Task: estimate the HSE result for CaAuAs (#186) (in the unit cell of CaAuSb).
Answer: calculated band gap 0.00 eV

Task: estimate the TPSS result for SrNi$_{2}$As$_{2}$ (#139).
Answer: calculated band gap 0.00 eV
Experiment gives it a band gap of 0 eV (a metal, no gap).

Task: estimate the revPBE0 result for beta-gallium nitride.
Answer: calculated band gap 3.75 eV
Experiment gives it a band gap of 3.23 eV (zincblende, 298 K).

Task: estimate the HSE12 result for Ag$_{2}$HgGeSe$_{3}$Te (#8).
Answer: calculated band gap 0.77 eV

Q: What does HSE give for Sr$_{2}$SbBr (#141)?
A: The calculated band gap is 1.66 eV.

Task: estimate the TASK result for chalcopyrite CuBSe$_{2}$ (#122) (-1.5% (100) biaxial strain).
Answer: calculated band gap 2.00 eV

Task: estimate the evGW0@r²SCAN result for tetradymite-type Bi$_{2}$Te$_{2}$Se (#166) (strained +1.8% in shear between [11$\bar{2}$0] and [1$\bar{1}$00]).
Answer: calculated band gap 0.66 eV
Experiment gives Bi2Te2Se (R-3m) a band gap of 0.3 eV (n-type).

Q: What does WC give for GaAl$_{5}$N$_{5}$P (#156) (+1% (0001) biaxial strain)?
A: The calculated band gap is 0.00 eV.

Task: estimate the MN12-L result for Sr$_{3}$La$_{4}$O$_{9}$ (#155) (in the unit cell of Ba$_{3}$La$_{4}$O$_{9}$).
Answer: calculated band gap 2.67 eV

Task: estimate the GGA-PBEsol result for K$_{2}$AcSbTe$_{4}$ (#10).
Answer: calculated band gap 1.16 eV

Q: What does DD-PBE0 give for Al$_{6}$N$_{5}$P (#157)?
A: The calculated band gap is 4.61 eV.

Q: What does AM05 give for NaCeS$_{2}$ (#166)?
A: The calculated band gap is 0.00 eV.

Task: estimate the GLLB-SC result for GaAl$_{2}$N$_{3}$ (#44) (at 6 GPa).
Answer: calculated band gap 5.43 eV
As measured, GaAl2N3 (alloy, P63mc) has a band gap of 4.87 eV (film, optical transmittance and reflectance).

Task: estimate the r²SCAN+rVV10 result for BaPbI (R-3m) (+1% uniaxial strain along [11-20]).
Answer: calculated band gap 0.00 eV

Task: estimate the mBJ result for ordered Cd$_{0.25}$Hg$_{0.75}$Se$_{0.5}$Te$_{0.5}$ (#35) (in the unit cell of MgHg$_{3}$Se$_{2}$Te$_{2}$).
Answer: calculated band gap 0.36 eV

Task: estimate the r²SCAN result for Sr$_{2}$MgAl (#160).
Answer: calculated band gap 0.00 eV